Computed values

compound; symmetry; system; theory; calculated E_gap [eV]; lab value
CaOsO3; I4/mcm; -; DFT-PBE; 0.00; -
lanthanum orthoniobate (LaNbO4); P-4m2; -; DFT-HSE06; 2.80; LaNbO4 (C2/c): optical gap 4.35 eV (from a fit that allows for excitons, at an unstated temperature, by diffuse reflectance, on a powder)
Ge3NiPt7Si5; Pm; -1.2% biaxial strain in the (001) plane; DFT-r2SCAN; 0.00; -
AuInMnZr; P4mm; +3% biaxial strain in the (110) plane, other dimensions held; DFT-PBE; 0.00; -
CSW; C2/m; at 2.5 GPa; DFT-PBE; 0.00; -
GePdRu; P6_3/mmc; on the lattice of PdNiGe; DFT-PBEsol; 0.00; -
GaAlO3; R32; -; DFT (LDA); 4.05; GaAlO3 (alloy, R-3c): band gap 6.45 eV (film, XPS energy-loss onset)
diindium pentatelluride (In2Te5); I4/m; +1.5% uniaxial strain along [001]; DFT (LDA); 0.70; -
B2LuOs3; P6/mmm; -0.8% biaxial strain in the (10-10) plane; r2SCAN+SOC; 0.00; unstrained B2LuOs3 (CaCu5 type, P6/mmm): band gap 0 eV (a metal, no gap)
Tb3Al; Pm-3m; -1% uniaxial strain along [111]; DFT-PBE; 0.00; -
ordered Mg0.25Hg0.25Zn0.5S; P3m1; -2.4% biaxial strain in the (0001) plane; HSE06@PBE; 1.81; -
FeMnNiPt; Pmm2; -1.5% biaxial strain in the (001) plane; DFT-r2SCAN; 0.00; -
ZrPtS2Se2; -; sheet, on the lattice of ZrSnS2Se2; DFT-HSE06; 1.47; -
WO3; P4/nmm; -2% biaxial strain in the (001) plane; DFT (LDA); 0.54; unstrained WO3 (monoclinic): band gap 2.6 eV (approximate value)
Ba3ZrHf2O9; P4/mmm; -; DFT-HSE06; 4.90; -
ordered In0.5Al0.5As0.5Sb0.5; Pmm2; -; RPBE; 0.00; -